First-principles data

Calculations on GdPtSn [F4̄3m, no. 216] (compare: structure) with DFT-PBE yield a volume in PBE of 25.12 Å³ per atom, a formation energy in PBE of -0.985 eV per atom and a largest moment on an atom in PBE of 7.03 μB. With DFT-PBE, we obtain for Ni(OH)3 [R3] (compare: mixture) a volume in PBE of 7.14 Å³ per atom, a formation energy in PBE of -0.876 eV per atom and a largest moment on an atom in PBE of 1.14 μB. As measured, Ni(OH)3 (phase not stated) has a formation enthalpy of -669 kJ/mol, or -0.9905 eV/atom (298 K, precipitate). With DFT-PBE, we obtain for Tl2PbCdSe4 [C2] (compare: mixture) a volume in PBE of 29.07 Å³ per atom and a formation energy in PBE of -0.365 eV per atom. With DFT-PBE, we obtain for inverse perovskite lithium barium fluoride (compare: mixture) a volume in PBE of 13.14 Å³ per atom and a formation energy in PBE of -3.487 eV per atom. With DFT-PBE, we obtain for CaH₄Rb₂ [I4/mmm, no. 139] (compare: mixture) a volume in PBE of 21.56 Å³ per atom and a formation energy in PBE of -0.324 eV per atom. In the lab, it shows a volume of 21.43 Å³/atom (diffraction). Calculations on CaN₂Nb₂ [R3̄m, no. 166] (compare: mixture) with DFT-PBE yield a volume in PBE of 13.76 Å³ per atom and a formation energy in PBE of -0.949 eV per atom. Calculations on Th5Si3N [P63/mcm] (compare: mixture) with DFT-PBE yield a volume in PBE of 23.67 Å³ per atom and a formation energy in PBE of -0.823 eV per atom. With DFT-PBE, we obtain for RbOH·2H₂O [P4mm, no. 99] (compare: elements) a volume in PBE of 10.85 Å³ per atom and a formation energy in PBE of -1.163 eV per atom. Measurements on RbOH(H2O)2 (phase not stated) find a formation enthalpy of -251.73 kcal/mol, or -1.2129 eV/atom (single crystal, 298 K).